Calculated properties

| Crystal | Symmetry | Method | Remark | Result | lab value |
|---|---|---|---|---|---|
| Eu2NF2 | P-3m1 | DFT (PBE) | - | largest atomic moment 6.35 μB; magnetisation 1.87 T; size of the spin polarisation at Fermi level 100 %; lead of parallel spins over the best other order 1 meV per magnetic atom | - |
| MnOCl | Pmmn | r²SCAN+rVV10 | the magnetic order is undecided | largest atomic moment 3.36 μB; magnetisation 0.97 T; size of the spin polarisation at Fermi level 100 %; lead of parallel spins over the best other order 4 meV per magnetic atom | - |
| PrIr2O6 | P-31m | DFT (PBE) | 4f moments left out | largest atomic moment 0.61 μB; magnetisation 0.00 T; lead of parallel spins over the best other order -17 meV per magnetic atom | - |
| CaGdZr3N5 | R3m | r2SCAN meta-GGA | the magnetic order is undecided | largest atomic moment 6.91 μB; magnetisation 0.62 T; size of the spin polarisation at Fermi level 0.0 %; lead of parallel spins over the best other order 1 meV per magnetic atom | - |
| Ag2LaO4 | I4_1/a | DFT (PBE) | - | largest atomic moment 0.13 μB; magnetisation 0.08 T; size of the spin polarisation at Fermi level 3 %; lead of parallel spins over the best other order 4 meV per magnetic atom | - |
| Gd2YO3Cl3 | Pmmn | DFT (PBE) | - | largest atomic moment 6.79 μB; magnetisation 0.00 T; lead of parallel spins over the best other order -4 meV per magnetic atom | - |
| MnSiF6 | P6_3/m | r²SCAN+U | - | largest atomic moment 4.31 μB; magnetisation 0.00 T; lead of parallel spins over the best other order -1 meV per magnetic atom | - |
| HfCo6Be6 | Immm | r2SCAN meta-GGA | - | largest atomic moment 1.61 μB; magnetisation 0.00 T; size of the spin polarisation at Fermi level 0.0 %; lead of parallel spins over the best other order -5 meV per magnetic atom | - |
| Li2NiRhO4 | P2/m | r2SCAN meta-GGA | - | largest atomic moment 1.24 μB; magnetisation 0.16 T; size of the spin polarisation at Fermi level 98 %; lead of parallel spins over the best other order 11 meV per magnetic atom | - |
| CuMn2Cl6 | C2/m | r²SCAN+U | - | largest atomic moment 4.40 μB; magnetisation 0.55 T; size of the spin polarisation at Fermi level 100 %; lead of parallel spins over the best other order 39 meV per magnetic atom | - |
| LiCoPO4 | Cmcm | r²SCAN+U | - | largest atomic moment 2.62 μB; magnetisation 0.00 T; lead of parallel spins over the best other order -5 meV per magnetic atom | LiCoPO4 (olivine, orthorhombic, Pnma): ordered moment 3.54 μB (single crystal, for Co, 2 K, single-crystal neutron diffraction), saturation moment per atom 0.5143 μB (along b, pulsed-field magnetization) |
| CaNpNi8B2 | P6/mmm | r2SCAN meta-GGA | - | largest atomic moment 3.32 μB; magnetisation 0.02 T; lead of parallel spins over the best other order -10 meV per magnetic atom | - |
| MnMo2O4 | I4_1/amd | r²SCAN+U+rVV10 | - | largest atomic moment 4.06 μB; magnetisation 0.00 T; lead of parallel spins over the best other order -144 meV per magnetic atom | - |
| GdWO4Cl | C2/m | r²SCAN+rVV10 | - | largest atomic moment 6.87 μB; magnetisation 0.00 T; lead of parallel spins over the best other order 0.0 meV per magnetic atom | - |
| Li4AgO3 | P-4m2 | r2SCAN meta-GGA | - | largest atomic moment 0.20 μB; magnetisation 0.00 T; size of the spin polarisation at Fermi level 0.0 %; lead of parallel spins over the best other order -19 meV per magnetic atom | - |
| BaGd2NiO5 | Immm | r²SCAN+U | - | largest atomic moment 6.86 μB; magnetisation 0.00 T; lead of parallel spins over the best other order -22 meV per magnetic atom | - |
| K2Mn5F12 | R-3 | r²SCAN+U | - | largest atomic moment 4.29 μB; magnetisation 0.23 T; lead of parallel spins over the best other order -23 meV per magnetic atom | - |
| Zr3Ti2Rh3 | P6_3/mcm | r2SCAN meta-GGA | the magnetic order is undecided | largest atomic moment 0.37 μB; magnetisation 0.09 T; size of the spin polarisation at Fermi level 1 %; lead of parallel spins over the best other order 1 meV per magnetic atom | - |
| TiVO4 | P2_1 | r²SCAN+rVV10 | - | largest atomic moment 0.74 μB; magnetisation 0.19 T; lead of parallel spins over the best other order 2 meV per magnetic atom | - |
| AgFeSe2 | Pna2_1 | r2SCAN meta-GGA | - | largest atomic moment 3.45 μB; magnetisation 0.00 T; lead of parallel spins over the best other order -454 meV per magnetic atom | - |
| GdH3 | P6_3/mmc | r2SCAN meta-GGA | - | largest atomic moment 6.81 μB; magnetisation 0.00 T; size of the spin polarisation at Fermi level 0.0 %; lead of parallel spins over the best other order -1 meV per magnetic atom | - |
| MnAg11O2 | P2/m | r2SCAN meta-GGA | - | largest atomic moment 3.30 μB; size of the spin polarisation at Fermi level 5 % | - |
| Tl2MoBr4 | P4/mmm | r²SCAN+U | - | largest atomic moment 2.89 μB; magnetisation 0.00 T; lead of parallel spins over the best other order -54 meV per magnetic atom | - |
| Mn5PtSn2 | P-4m2 | r2SCAN meta-GGA | - | largest atomic moment 4.01 μB; magnetisation 0.95 T; size of the spin polarisation at Fermi level 25 %; lead of parallel spins over the best other order -54 meV per magnetic atom | - |
| MnTiO4 | Cmmm | r²SCAN+rVV10 | - | largest atomic moment 2.47 μB; magnetisation 0.00 T; lead of parallel spins over the best other order -11 meV per magnetic atom | - |
| FeO | C2/c | B3LYP | - | largest atomic moment 3.38 μB; magnetisation 0.00 T; lead of parallel spins over the best other order -36 meV per magnetic atom | FeO (Fm-3m): ordered moment 4.03 μB (for Fe, for the composition Fe₀.₉₉O, at 8 K, by neutron diffraction, on a powder) |
| VI3 | P6_3/mcm | r²SCAN+U+rVV10 | the magnetic order is undecided | largest atomic moment 2.01 μB; magnetisation 0.00 T; lead of parallel spins over the best other order -1 meV per magnetic atom | VI3 (R-3): saturation moment per atom 0.3 μB (magnetization) |
| Sr7NiSn | I4/mmm | r2SCAN meta-GGA | - | largest atomic moment 0.05 μB; magnetisation 0.03 T; lead of parallel spins over the best other order 24 meV per magnetic atom | - |
| CuMnSI | Cc | HSE06 hybrid DFT | - | largest atomic moment 4.28 μB; magnetisation 0.00 T; lead of parallel spins over the best other order -46 meV per magnetic atom | - |
| Ca2CoOsO6 | R-3 | r²SCAN+rVV10 | - | largest atomic moment 2.66 μB; magnetisation 0.10 T; size of the spin polarisation at Fermi level 100 % | Ca2CoOsO6 (P21/c): saturation moment per atom 0.177 μB (powder, 5 K, SQUID hysteresis loop to 5 T) |
| Bi2MnSe4 | C2/m | r²SCAN+rVV10 | - | largest atomic moment 4.38 μB; magnetisation 0.00 T; lead of parallel spins over the best other order -14 meV per magnetic atom | ordered moment 3.45 μB (single crystal, for Mn, 4.2 K, single-crystal neutron diffraction) |
| Rb2FeVO5 | P2_12_12_1 | r2SCAN meta-GGA | - | largest atomic moment 3.52 μB; magnetisation 0.00 T; lead of parallel spins over the best other order -292 meV per magnetic atom | - |